Formula & Space group & Method & Remark & Result & experiment \\
\hline
orthorhombic iridium monosilicide & - & r²SCANh & - & a 5.537 Å; cell length b 3.222 Å; c-axis length 6.268 Å & a = 5.546 Å (powder, on the paper's own axes) \\
lithium perchlorate & Pnma & PBE+D3 & - & a 8.686 Å; cell length b 6.826 Å; c-axis length 4.857 Å & a = 8.657, b = 6.913, c = 4.832 Å (diffraction, on the paper's own axes) \\
Li$_{3}$NiCoMnO$_{6}$ & C2 & r²SCAN+D3 & - & a 4.933 Å; cell length b 8.512 Å; c-axis length 4.968 Å; β 109.44 deg & - \\
B2 RuGa & Pm-3m & revPBE+D3 & - & a 2.984 Å & a = 3.01 Å (CsCl type) \\
holmium orthoferrite & Pnma & BLYP & - & a 5.856 Å; cell length b 7.529 Å; c-axis length 5.291 Å & a = 5.591, b = 7.602, c = 5.278 Å (diffraction, on the paper's own axes) \\
zircon-type yttrium chromate(V) & - & r²SCAN+D4 & - & a 7.093 Å; c-axis length 6.233 Å & a = 7.089, c = 6.281 Å (zircon, 300 K, powder XRD) \\
Cs$_{3}$Bi$_{2}$I$_{6}$Cl$_{3}$ & P$\bar{3}$m1 & r²SCAN & - & a 8.344 Å; c-axis length 10.110 Å & a = 8.244, c = 10.034 Å (trigonal layered <111> halide perovskite, 300 K, synchrotron powder XRD refinement) \\
RbSn$_{2}$Br$_{5}$ & I4/mcm & vdW-DF-cx & - & a 8.271 Å; c-axis length 14.600 Å & a = 8.433, c = 14.735 Å (tetragonal, (NH4)Pb2Br5 type, 295 K, neutron powder diffraction) \\
corundum-type titanium sesquioxide & - & B3LYP & - & a 5.225 Å; c-axis length 13.661 Å & a = 5.149, c = 13.642 Å (corundum, 298 K) \\
barium hexaboride & Pm$\bar{3}$m & GGA-PBE & - & a 4.269 Å & a = 4.28 Å (CaB6 type, X-ray diffraction) \\
rock-salt potassium iodide & - & r²SCAN+D4 & - & a 7.054 Å & a = 7.06 Å \\
hcp Tm & P63/mmc & RPBE & - & a 3.610 Å; c-axis length 5.615 Å & a = 3.538, c = 5.551 Å (hcp, 298 K) \\
pyrite cobalt disulfide & - & r²SCAN & - & a 5.533 Å & a = 5.535 Å \\
chalcopyrite magnesium silicon phosphide & I$\bar{4}$2d & HSE & - & a 5.718 Å; c-axis length 10.185 Å & a = 5.721 Å \\
CaC2-type LuC2 & I4/mmm & r²SCAN0 & - & a 3.572 Å; c-axis length 6.013 Å & a = 3.563, c = 5.964 Å (diffraction) \\
Pt$_{2}$B & P6$_{3}$/mmc & r²SCAN+rVV10 & - & a 2.915 Å; c-axis length 10.312 Å & - \\
Cd$_{4}$As$_{2}$Br$_{3}$ & Pa$\bar{3}$ & optB86b-vdW & - & a 12.684 Å & a = 12.625 Å (150 K, diffraction) \\
Sb5O7I & P21/c & AM05 & it relaxed far from the starting structure & a 6.885 Å; cell length b 12.981 Å; c-axis length 13.589 Å; β 121.65 deg & - \\
zinc disulfide & Pa$\bar{3}$ & AM05 & - & a 5.901 Å & a = 5.954 Å \\
full-Heusler Cu$_{2}$MnIn & - & BEEF-vdW & - & a 6.280 Å & a = 6.21 Å (L2_1 Heusler) \\
CaAl$_{2}$Si$_{2}$O$_{7}$(OH)$_{2}$·H$_{2}$O & Cmcm & vdW-DF3-opt2 & - & a 5.837 Å; cell length b 8.838 Å; c-axis length 13.171 Å & a = 5.85, b = 8.79, c = 13.122 Å (orthorhombic room-temperature phase (Cmcm), 300 K, X-ray diffraction, on the paper's own axes) \\
zinc-blende InAs & F-43m & vdW-DF3-opt2 & - & a 6.134 Å & a = 6.058 Å (cubic) \\
KInSe$_{2}$ & C2/c & BLYP & - & a 11.935 Å; cell length b 11.981 Å; c-axis length 16.187 Å; β 99.60 deg & - \\
cubic Sc2O3 & Ia-3 & AM05 & - & a 9.798 Å & a = 9.81 Å (body-centred cubic) \\
hexagonal lanthanum oxysulfide & - & r²SCAN0 & - & a 4.046 Å; c-axis length 6.952 Å & a = 4.04 Å (hexagonal) \\
cubic potassium tantalum oxide & - & r²SCAN+D4 & - & a 3.985 Å & a = 3.99 Å (cubic perovskite) \\
Sc$_{5}$Sn$_{3}$ & P6$_{3}$/mcm & GGA-PBE & - & a 8.451 Å; c-axis length 6.101 Å & a = 8.35, c = 6.055 Å (diffraction) \\
GdPt & Pnma & optB86b-vdW & - & a 7.102 Å; cell length b 4.497 Å; c-axis length 5.599 Å & a = 7.088, b = 4.499, c = 5.591 Å (polycrystal, diffraction, on the paper's own axes) \\
covellite cupric sulfide & P6$_{3}$/mmc & LAK & - & a 3.846 Å; c-axis length 16.699 Å & a = 3.79, c = 16.38 Å (covellite type (B18)) \\
pyrite-type nickel disulfide & Pa$\bar{3}$ & r²SCAN & - & a 5.695 Å & a = 5.688 Å (pyrite type, annealed at 900 C and quenched, X-ray powder diffraction) \\
löllingite-type ruthenium diarsenide & - & RPBE & - & a 5.510 Å; cell length b 6.274 Å; c-axis length 3.030 Å & a = 5.428, b = 6.183, c = 2.969 Å (diffraction, on the paper's own axes) \\
zinc-blende beryllium sulphide & - & r²SCAN+D4 & - & a 4.852 Å & a = 4.85 Å (zincblende, 298 K) \\